Simulation summary

With HSEsol, we obtain for a neutral H interstitial defect in ordered Mg0.25Zn0.75Te in #215 (32 atoms per supercell) (remark: doubtful) a net spin moment of the cell of 1 μB.

Calculations on the (11-20) surface of Mg2ZnO3 (magnesium zinc oxide) in #164 (film 9.0 angstroms in thickness) with PBEsol yield a surface energy of 2.03 J/m2.

Calculations on a Li substitutional on Zn (site 3 of 3) in Mg3Zn3S5Se in #156 (1 out of 9) with PBEsol yield a lattice constant a of 3.901 Å, a lattice constant c of 19.45 Å, a mean distance from the doped site to its 4 nearest neighbours of 2.450 Å and a change in volume per atom of -0.090 %.

Calculations on the (110) surface of chalcopyrite CuInS2 (film 3.9 angstroms in thickness) with r2SCAN yield a surface energy of 0.44 J/m2.

Calculations on a sheet of 3R-MoS2 in R3m (2 layers) with PBEsol yield a calculated band gap of 1.16 eV.

Calculations on GaAlNP in Pmn21 with PBEsol yield a volume of 15.1 Å³/atom.

Calculations on Mg2CdZnO4 in Cm with MACE-MPA-0 (machine-learned potential) yield a formation energy of -2.04 eV/atom.

Calculations on ordered Cs0.5K0.5YCdN2 in #121 with MACE-MPA-0 (machine-learned potential) yield a bulk modulus of 38 GPa.

Calculations on a neutral Zn vacancy defect in zinc-blende ZnTe (32 atoms per supercell) with r2SCAN yield a mean outward shift of the defect site's first shell of neighbours of -0.151 Å and a largest shift of a host atom of 0.151 Å.

With WC, we obtain for a Ge substitutional on P in HfPN3 in #38 (1 out of 6) (remark: doubtful: it includes the strain energy of another functional's geometry) a substitution energy of 1.93 eV.

With LDA, we obtain for a neutral O vacancy defect (next to 1 Ge and 2 Sn) in ordered Sn0.5Si0.25Ge0.25O2 in #71 (relative to the pure elements, supercell of 24 atoms) (remark: doubtful: it includes the strain energy of another functional's geometry) a formation energy of 4.18 eV.

Calculations on the (110) surface of Mo-Mn-Al compound Mo3MnAl2 in #99 (film 6.6 angstroms in thickness) with MACE-MPA-0 (machine-learned potential) yield a surface energy of 2.16 J/m2.

Calculations on the Fe-Co-Ni compound Fe2CoNi2 in #44 with r2SCAN yield a net magnetic moment of 1.79 μB/atom.

Calculations on PbScAlSnO6 in #146 with mBJ yield a calculated band gap of 3.45 eV.

With PBEsol, we obtain for the (010) surface of nisbite (NiSb2) (film 12.7 angstroms in thickness) (remark: doubtful: it includes the strain energy of another functional's geometry) a surface energy of 0.96 J/m2.

Calculations on a Bi substitutional on Zr (site 2 of 2) in Zr3SiO8 in #65 (1 out of 6) with optB88-vdW yield a substitution energy of 8.20 eV.

With PBEsol, we obtain for a neutral B interstitial defect in WC-type TaAs (36 atoms per supercell) a largest shift of a host atom of 0.175 Å.

Calculations on the (100) surface of MnSnGe in P4/nmm (8.6 Å film) with WC (remark: not the ground state) yield a density of states within about 0.2 eV of the Fermi level of 0.681 states/eV per atom, a spin polarisation near the Fermi level of -11.04 % and a largest spin moment on one atom of 2.903 μB.

With LDA, we obtain for ordered LiTa0.5Nb0.5N2 in #12 a shortest distance between two atoms of 2.076 Å.

Calculations on HfSnS4 (hafnium tin sulfide) in #74 with PET-MAD-S 1.6 (machine-learned potential) yield a formation energy of -1.14 eV/atom.

With r2SCAN, we obtain for the (010) surface of Sc3Al2N5 in Immm (8.9 Å film) an electron affinity of 2.77 eV.

As measured, Ru2FeSn (Fm-3m) has an ordered moment of 3.16 μB (for Fe, at 15 K, by neutron diffraction, on a powder). With PBE, we obtain for L21 Ru2FeSn a density of states within about 0.2 eV of the Fermi level of 0.554 states/eV per atom, a mean Fermi velocity of 3.770 10⁵ m/s, a spin polarisation near the Fermi level of 58.87 % and a largest spin moment on one atom of 3.078 μB.

With PET-MAD-S 1.6 (machine-learned potential), we obtain for Y4P2S3 in #215 a shear modulus (Hill average) of 12.46 GPa, a Young's modulus (Hill average) of 34.72 GPa, an elastic constant C11 of 91.71 GPa, an elastic constant C12 of 35.71 GPa, an elastic constant C44 of 6.74 GPa and a highest zone-centre vibration of the computed cell of 382.2 cm⁻¹.

With AM05, we obtain for NaAg3Ge2S6 in #1 (remark: doubtful: it includes the strain energy of another functional's geometry) an energy of mixing from Ag2GeS3 and Na2GeS3 in the Cmc21 structure of 6.157 meV/atom.